Within r2SCAN meta-GGA, Ba3Rh2O9 in P63/mmc is found to have a bulk modulus of 68 GPa.

Within r2SCAN meta-GGA, ZrCu$_2$Ge$_2$ (zirconium copper germanide) in No. 139 is found to have a bulk modulus of 134 GPa.

BiAs3O9 in Cc was studied in r2SCAN meta-GGA, where its bulk modulus equals 24 GPa.

Ba$_2$Sr$_2$Sn$_3$O$_{10}$ (barium strontium tin oxide) in No. 64 was studied in r2SCAN+rVV10, where its bulk modulus equals 147 GPa.

Within r2SCAN+rVV10, AgAl$_5$S$_8$ (silver aluminum sulfide) in No. 216 is found to have a bulk modulus of 94 GPa.

Sr$_2$Ti$_6$O$_{13}$ (strontium titanium oxide) in No. 12 was studied in r2SCAN+U+rVV10, where its bulk modulus equals 138 GPa.

Within r2SCAN+U, TbCoO$_3$ (terbium cobalt oxide) in No. 62 is found to have a bulk modulus of 220 GPa.

Within r2SCAN+rVV10, Ga$_2$S$_3$ (gallium sulfide) in No. 185 is found to have a bulk modulus of 21 GPa. In the lab, Ga2S3 (Cc) shows a bulk modulus of 47 GPa (powder, high-pressure X-ray diffraction).

Within r2SCAN meta-GGA, Zn$_2$GaF$_7$ (zinc gallium fluoride) in No. 2 is found to have a bulk modulus of 82 GPa.

Within DFT (PBEsol), VPtB$_3$ (vanadium platinum boride) in No. 63 is found to have a bulk modulus of 298 GPa.

Within r2SCAN+rVV10, BaTa$_{26}$W$_{20}$As$_4$ (barium tantalum tungsten arsenide) in No. 123 is found to have a bulk modulus of 188 GPa.

Within r2SCAN meta-GGA, Hf$_3$WC$_4$ (hafnium tungsten carbide) in No. 65 is found to have a bulk modulus of 280 GPa.